Q: What does DFT-PBE give for a neutral missing Nb atom in a sheet of WNbS3Se (36-atom host supercell)?
A: The thickness between the outermost atoms is 3.360 Å, the mean outward displacement of first-shell atoms from the defect site is 0.072 Å and the largest displacement of a host atom is 0.117 Å.

Task: estimate the PBE+D3(BJ) result for Bi on the W site (next to 6 Se) in Mo2W2S3Se5 in No. 156 (site fraction 1/6).
Answer: ΔE_sub 5.1 eV

Q: What does PET-OMat-S (machine-learned potential) give for HfTaSi4 in Pmma?
A: The atomic volume is 16 Å3/atom.

Task: estimate the DFT-r2SCAN result for a Mo2W(0 0 1) slab in No. 69 (6.6 Å thin film).
Answer: work function Φ 4.7 eV

Q: What does DFT-PBEsol give for a neutral missing Si atom (next to 1 Mo, 3 Nb, 9 Si and 1 Ti) in MoNb2TiSi8 in No. 21 (24-atom host supercell)?
A: The D(E) averaged from about 0.4 eV below to about 0.4 eV above EF is 0.381 states/eV per atom.

Q: What does DFT-PBEsol give for Sn2RbKO3 in No. 166?
A: The electron effective mass m* is 0.27 m_0.

Q: What does B3LYP give for cubic strontium stannate in No. 221?
A: The calculated Eg is 2.8 eV.
In experiments on SrSnO3 (Pnma), the band gap is 4.16 eV.

Q: What does DFT-PBE give for a neutral Te vacancy in chalcopyrite LiInTe2 in I-42d (32-atom cell, from the pure elements)?
A: The formation energy is 1.7 eV.

Q: What does DFT-PBEsol give for a TiZrSi2(1 0 0) slab in No. 31 (5.5 Å thin film)?
A: The surface energy σ is 2.1 J m-2.

Q: What does DFT-PBEsol give for a PdCo(1 1 0) slab in No. 47 (8.5 Å thin film)?
A: The total magnetic moment per atom is 1.1 Bohr magnetons per atom.

Q: What does DFT-r2SCAN give for a SnSi5(11-20) slab in No. 156 (film thickness: 4.0 Å, termination: H)?
A: The film thickness t between the outermost non-hydrogen atom centers is 2.166 Å and the minimum interatomic distance excluding H atoms is 2.339 Å.

Q: What does SevenNet-0 (machine-learned potential) give for the (110) surface of BeNi in Pm-3m (9.1 Å film)?
A: The surface energy σ is 2.1 J m-2.

Task: estimate the DFT-PBEsol result for NaH4PO5 in No. 11.
Answer: E_f -1.7 eV/atom
In the lab, NaH4PO5 (Pna21) shows a formation enthalpy of -438.1 kcal/mol (298 K).

Task: estimate the PBE+D3(BJ) result for the (10-10) surface of wurtzite CdSe in P63mc (7.4 Å film).
Answer: conduction band minimum below the vacuum level 4.2 eV
When CdSe (P63mc) is measured, the electron affinity is 4.95 eV (approximate value).

Task: estimate the DFT-PBE result for a sheet of Ta4Se5S3.
Answer: work function Φ 5.5 eV

Q: What does DFT-PBE give for NiCoGe4 in No. 166?
A: The D(E) averaged from about 0.4 eV below to about 0.4 eV above EF is 0.366 states/eV per atom.

Task: estimate the DFT (LDA) result for titanium aluminide in No. 164.
Answer: calculated Eg 0.0 eV
As measured, TiAl (P4/mmm) has a band gap of 0 eV (metallic, no gap).

Q: What does SevenNet-0+D3(BJ) (machine-learned potential) give for the (11-20) surface of Ga3AlAs2Sb2 in P3m1 (6.3 Å film)?
A: The surface energy σ is 0.6 J m-2.

Q: What does PBE+D3(BJ) give for ZrHf2Se6 in No. 12?
A: The atomic volume is 24 Å3/atom.

Q: What does EAM (force field) give for the (010) surface of ZrTa in Cmmm (9.5 Å film)?
A: The surface energy σ is 1.6 J m-2.

Task: estimate the PBE+D3 result for As substituting for O (6-fold site) in hexagonal La2O3 in P-3m1 (1 in 18).
Answer: calculated maximum gap around the Fermi energy 2.496 eV and calculated ε(lowest unoccupied) − ε(highest occupied) 0.000 eV
In the lab, undoped La2O3 (P-3m1) shows a band gap of 5.7 eV.

Task: estimate the DFT-PBE result for C on the N site (site 2 of 2) in β-silicon nitride (site fraction 1/16).
Answer: net μ_spin per cell 1 μ_B and maximum local spin moment 0.229 μ_B

Q: What does DFT-PBE give for a Ni2CoFe3(1 1 0) slab in No. 47 (8.2 Å thin film)?
A: The mean nearest-neighbour (NN) spacing is 2.470 Å, the film thickness (nucleus to nucleus) is 6.176 Å and the smallest interatomic separation is 2.455 Å.

Task: estimate the PET-MAD-S 1.6 (machine-learned potential) result for L10 AuAg.
Answer: bulk modulus 104 GPa